Ga3NPSb (space group P3m1) (at 4 GPa) was studied in PBEsol (remark: without LO-TO splitting), where its top zone-centre optical mode equals 571 cm⁻¹.
Within PET-OMAD-S+D3(BJ) (machine-learned potential), BaCdOS (space group P63mc, No. 186) (remark: without LO-TO splitting) is found to have a top zone-centre optical mode of 516 cm⁻¹.
Within r2SCAN, Ta4WCr (space group P4/mmm, No. 123) (remark: without LO-TO splitting) is found to have a top zone-centre optical mode of 237 cm⁻¹.
Within PBEsol, ordered InAs0.8Sb0.2 (space group R3m, No. 160) (lattice parameters set to In5P4Sb values) (remark: without LO-TO splitting) is found to have a top zone-centre optical mode of 241 cm⁻¹.
Within r2SCAN, chalcopyrite copper gallium selenide (at 4 GPa) (remark: without LO-TO splitting) is found to have a top zone-centre optical mode of 265 cm⁻¹. Experimentally, CuGaSe2 (I-42d) at ambient pressure has a highest zone-centre phonon of 257 cm⁻¹ (polarised infrared reflectivity).
half-Heusler HfRhBi (lattice parameters set to HfRhSb values) was studied in PBEsol (remark: without LO-TO splitting), where its top zone-centre optical mode equals 210 cm⁻¹.
Within SOGGA, BaMgCu2 (space group R-3m, No. 166) (lattice parameters set to BaMgAu2 values) (remark: without LO-TO splitting) is found to have a top zone-centre optical mode of 245 cm⁻¹.
Within PBEsol, In3Al3NP5 (space group P3m1, No. 156) (under uniaxial strain of +1% in the [1-100] direction) (remark: without LO-TO splitting) is found to have a top zone-centre optical mode of 510 cm⁻¹.
Within HSE12, TiNbZn2 (space group P4/mmm, No. 123) (under uniaxial strain of +1% in the [100] direction) (remark: without LO-TO splitting) is found to have a top zone-centre optical mode of 291 cm⁻¹.
ordered Sn0.6Ge0.4 (space group Imm2, No. 44) (at 0.5 GPa) was studied in PBEsol (remark: without LO-TO splitting), where its top zone-centre optical mode equals 228 cm⁻¹.
FrCs2I2Br (space group Cm, No. 8) was studied in PET-MAD-S 1.6 (machine-learned potential) (remark: without LO-TO splitting), where its top zone-centre optical mode equals 72 cm⁻¹.
Within rVV10, AuNCO (space group Cmcm, No. 63) (lattice parameters set to AgNCO values) (remark: without LO-TO splitting) is found to have a top zone-centre optical mode of 2123 cm⁻¹.
Within r2SCAN, In2Al2P3As (space group P3m1, No. 156) (remark: without LO-TO splitting) is found to have a top zone-centre optical mode of 439 cm⁻¹.
Hf2N2Te (space group Immm) was studied in PBEsol (remark: without LO-TO splitting), where its top zone-centre optical mode equals 661 cm⁻¹.
MgTiCuZn (space group F-43m, No. 216) ((110) plane strained biaxially by +3%, remaining dimensions unchanged) was studied in HSE06 (remark: without LO-TO splitting), where its top zone-centre optical mode equals 272 cm⁻¹.
Fe6ZnSi (space group P4/mmm, No. 123) was studied in HISS (remark: doubtful: the run may have ended in a false, metastable or unconverged electronic or spin state; without LO-TO splitting), where its top zone-centre optical mode equals 335 cm⁻¹.
Within HSE03, AlB2-type scandium diboride (space group P6/mmm, No. 191) (remark: without LO-TO splitting) is found to have a top zone-centre optical mode of 822 cm⁻¹.
Within PBEsol, Nb2VB4 (space group Immm, No. 71) (remark: without LO-TO splitting) is found to have a top zone-centre optical mode of 921 cm⁻¹.
Within PBEsol, Sc4PAsBi2 (space group P2/m, No. 10) (remark: without LO-TO splitting) is found to have a top zone-centre optical mode of 300 cm⁻¹.
cadmium dolomite (CdMgC2O6) was studied in PBEsol (remark: without LO-TO splitting), where its top zone-centre optical mode equals 1418 cm⁻¹.
ZrNi4Ga (space group F-43m) was studied in PET-OMat-S (machine-learned potential) (remark: without LO-TO splitting), where its top zone-centre optical mode equals 374 cm⁻¹.
Within HSE06, CaCo2Si2 (space group I4/mmm, No. 139) ((001) in-plane biaxial strain of -1.2%) (remark: without LO-TO splitting) is found to have a top zone-centre optical mode of 422 cm⁻¹.
HfIr (space group P4/mmm, No. 123) (lattice parameters set to NbIr values) was studied in SevenNet-l3i5 (machine-learned potential) (remark: without LO-TO splitting), where its top zone-centre optical mode equals 154 cm⁻¹.
Within r2SCAN, AlB3N3P (space group R3m, No. 160) (remark: without LO-TO splitting) is found to have a top zone-centre optical mode of 1158 cm⁻¹.